Simulation summary

| Crystal | Symmetry | Case | Functional | Remark | Result | expt. |
|---|---|---|---|---|---|---|
| YTaSe4 | P-6m2 | on the lattice of InTaSe4 | r2SCAN+D3(BJ) | - | average nearest-neighbor distance 2.710 Å; mean distance between the yttrium site and the 6 closest atoms 2.804 Å | - |
| S$_{2}$Se$_{2}$SnZr | - | 2D sheet | DFT-r2SCAN | - | ionization potential 6.55 eV | - |
| PbHg4Se5 | Imm2 | - | PBE+D3(BJ) | doubtful: it includes the strain energy of another functional's geometry | heat of formation -0.19 eV atom⁻¹ | - |
| tetragonal Ba$_{4}$O$_{12}$SnZr$_{3}$ | P4/mmm | +2% biaxial strain in the (001) plane | DFT-r2SCAN | - | volume 15.1 Å^3/atom | - |
| O$_{2}$PbSn | - | 2D sheet, +0.75% uniaxial strain along a shortest lattice vector | MACE-MPA-0 (machine-learned potential) | - | strain energy per atom 0.006 meV/atom; σ$_{2D}$ (uniaxial, tensile positive) 0.006 N/m | - |
| monoclinic CRu$_{2}$Si | P2$_{1}$ | - | MACE-MPA-0 (machine-learned potential) | - | volume 12.3 Å^3/atom | - |
| WC-type NNb | - | - | RPBE | - | volume 11.1 Å^3/atom | volume = 10.44 Å³/atom (diffraction) |
| monoclinic BCdNaO$_{3}$ | C2/c | - | DFT-r2SCAN | - | mean distance between the cadmium site and the 6 closest atoms 2.300 Å | - |